Simulation summary

We ran HSE06 on monoclinic TlScZrS6 (C2/c) and found that its calculated smallest valence-to-conduction band separation at the same k-point is 1.90 eV.
When monoclinic NaFeS2 (P2_1/c) is calculated with r²SCAN, the calculated smallest valence-to-conduction band separation at the same k-point is 1.26 eV.
When Sillén-type BaBiO2Br (Cmcm) is calculated with HSE06, the calculated smallest valence-to-conduction band separation at the same k-point is 4.33 eV and the calculated Eg (with SOC) is 3.96 eV.
When monoclinic Li2Mn3O7 (C2/m) is calculated with PBE+U, the calculated smallest valence-to-conduction band separation at the same k-point is 1.68 eV.
When tetragonal Sr2CoO2Cl2 (I4/mmm) is calculated with r²SCAN+rVV10, the calculated smallest valence-to-conduction band separation at the same k-point is 1.52 eV.
In experiments on YOF (R-3m), the band gap is 7.2 eV (powder). In experiments on YOF (phase not stated), the density is 5.18 g/cm³. We ran r²SCAN0 on tetragonal YOF (P4/nmm) and found that its calculated smallest valence-to-conduction band separation at the same k-point is 7.98 eV, its density is 5.20 g/cm³ and its signed distance to the hull of all other phases (positive above) is 19 meV per atom.
When rhombohedral Li2Co3VO8 (R-3m) is calculated with r²SCAN+U, the calculated smallest valence-to-conduction band separation at the same k-point is 1.17 eV.
When orthorhombic Ca2VSbO6 (Cmc2_1) is calculated with r²SCAN, the calculated smallest valence-to-conduction band separation at the same k-point is 3.01 eV.
When hexagonal SrFeBO4 (P6_3) is calculated with r²SCAN+U, the calculated smallest valence-to-conduction band separation at the same k-point is 3.11 eV.
We ran r²SCAN+U on orthorhombic Ni2GaOF5 (Pmn2_1) and found that its calculated smallest valence-to-conduction band separation at the same k-point is 3.81 eV.
When rhombohedral NaMnCl3 (R-3) is calculated with r²SCAN+U, the calculated smallest valence-to-conduction band separation at the same k-point is 4.57 eV.
When monoclinic Na2CrCl4 (C2/c) is calculated with r²SCAN+U, the calculated smallest valence-to-conduction band separation at the same k-point is 3.06 eV.